[HSE06 hybrid DFT] MgMnTe2 [Cm]: magnetic moment = 0.00 μB per atom
[r2SCAN meta-GGA] ScMn6Sn6 [P6/mmm], antiferromagnetic order between adjacent (0001) planes: magnetic moment = 0.00 μB per atom
[revPBE] BiFeS3 [R3m] (remark: doubtful): magnetic moment = 0.57 μB per atom
[DFT (PBE)] VTaO4 [Cmmm]: magnetic moment = 0.33 μB per atom
[DFT (PBEsol)] ThCr2Si2 [I4/mmm], +3% (001) biaxial strain, out-of-plane dimension fixed: magnetic moment = 0.00 μB per atom
[DFT (PBEsol)] CsCl-type VFe, (001) biaxial strain, ε = -0.5%: magnetic moment = 0.39 μB per atom [experimental value: unstrained VFe (Pm-3m): net moment 0.41 μB/atom (roughly)]
[DFT (PBEsol)] Fe2PCl, nanosheet: magnetic moment = 1.14 μB per atom
[HSE06 hybrid DFT] H4NiO2BrCl [Cm]: magnetic moment = 0.22 μB per atom